Task: estimate the r²SCAN result for Fe3In2 (R-3m) (remark: doubtful: it includes the strain energy of another functional's geometry).
Answer: enthalpy of formation 0.14 eV/atom

Q: What does PBE give for Zn2CrGe2 (Imm2) (remark: doubtful: it includes the strain energy of another functional's geometry)?
A: The enthalpy of formation is 0.25 eV/atom.

Q: What does r2SCAN+SOC give for Ge2BC2 (I4/mmm)?
A: The enthalpy of formation is 0.95 eV/atom.

Q: What does PET-OMat-S (machine-learned potential) give for AgCu2Al (R3m)?
A: The enthalpy of formation is -0.08 eV/atom.

Task: estimate the PBEsol result for SnMg3Hf4O12 (Im-3).
Answer: enthalpy of formation -3.08 eV/atom

Task: estimate the r²SCAN result for ordered GaP0.8As0.2 (R3m) (remark: doubtful: it includes the strain energy of another functional's geometry).
Answer: enthalpy of formation -0.50 eV/atom

Q: What does PBEsol give for TiWTe8 (P422) (remark: doubtful: it includes the strain energy of another functional's geometry)?
A: The enthalpy of formation is -0.21 eV/atom.

Task: estimate the PBE+U result for FeAl2F9 (P-3m1).
Answer: enthalpy of formation -3.47 eV/atom

Task: estimate the WC result for CaGa2As2 (P21/c) (remark: doubtful: it includes the strain energy of another functional's geometry).
Answer: enthalpy of formation -0.59 eV/atom

Task: estimate the LDA result for Sn2GeSiO8 (Cmm2).
Answer: enthalpy of formation -2.27 eV/atom

Task: estimate the PBEsol result for Ca2ZrPbO6 (P4/mmm).
Answer: enthalpy of formation -2.39 eV/atom

Q: What does PBEsol give for KMgNdHg (F-43m)?
A: The enthalpy of formation is 0.04 eV/atom.

Q: What does PBE give for NiAgSnSb (Pmn21)?
A: The enthalpy of formation is 0.01 eV/atom.

Task: estimate the vdW-DF-C09 result for NaS2 (P63/mmc) (remark: doubtful: it includes the strain energy of another functional's geometry).
Answer: enthalpy of formation -0.06 eV/atom
Measurements on NaS2 (I-42d) find a formation enthalpy of -49.2 kcal/mol (298 K).

Task: estimate the PBE result for Al4BiAs2Sb (R3m).
Answer: enthalpy of formation -0.21 eV/atom

Task: estimate the PBE+D3(BJ) result for In4Te2SeS (P3m1).
Answer: enthalpy of formation -0.38 eV/atom

Q: What does PBE give for M'-type yttrium tantalate (Pc starting geometry) (remark: doubtful: it includes the strain energy of another functional's geometry)?
A: The enthalpy of formation is -3.34 eV/atom.
As measured, it has a formation enthalpy of -2067 kJ/mol (M' monoclinic, powder, 298 K, oxide melt solution calorimetry with literature oxide enthalpies).

Q: What does PET-OMat-S (machine-learned potential) give for Co6SnGeC2 (P4/mmm)?
A: The enthalpy of formation is 0.00 eV/atom.

Q: What does PBEsol give for In6GaP2As5 (R3m)?
A: The enthalpy of formation is -0.20 eV/atom.

Q: What does PBE+D3 give for Zn3In2S6 (P3m1) (remark: doubtful: it includes the strain energy of another functional's geometry)?
A: The enthalpy of formation is -0.76 eV/atom.

Q: What does SevenNet-l3i5 (machine-learned potential) give for HgZnSeTe (R3m)?
A: The enthalpy of formation is -0.33 eV/atom.

Task: estimate the PBE result for SrCoTl4 (Cmcm).
Answer: enthalpy of formation 0.01 eV/atom

Task: estimate the LDA result for BaCaMn2O6 (P-6m2) (remark: doubtful: it includes the strain energy of another functional's geometry).
Answer: enthalpy of formation -2.64 eV/atom

Q: What does r²SCAN give for W2ReO9 (Cmmm) (remark: doubtful: it includes the strain energy of another functional's geometry)?
A: The enthalpy of formation is -2.06 eV/atom.

Q: What does PBE give for TaInS2 (P-6m2)?
A: The enthalpy of formation is -0.87 eV/atom.

Task: estimate the PBE result for MgCd2Sn3O6 (P3m1).
Answer: enthalpy of formation -1.17 eV/atom

Q: What does LDA give for TaGeSi (I4mm)?
A: The enthalpy of formation is -0.36 eV/atom.

Q: What does PW91 give for CdHg3SeTe3 (P4/mmm)?
A: The enthalpy of formation is -0.21 eV/atom.

Q: What does revPBE give for Hf2TiN3 (P-3m1) (remark: doubtful: it includes the strain energy of another functional's geometry)?
A: The enthalpy of formation is -1.55 eV/atom.

Task: estimate the PBEsol result for tin dioxide (SnO2) (C2/c).
Answer: enthalpy of formation -1.45 eV/atom
As measured, SnO2 (cassiterite, P42/mnm) has a formation enthalpy of -581 kJ/mol (298 K).

Q: What does PBE give for HoCr2Fe2Si2 (Pnnm)?
A: The enthalpy of formation is -0.42 eV/atom.

Task: estimate the PBE+U result for Na2MnO3 (C2/m).
Answer: enthalpy of formation -1.92 eV/atom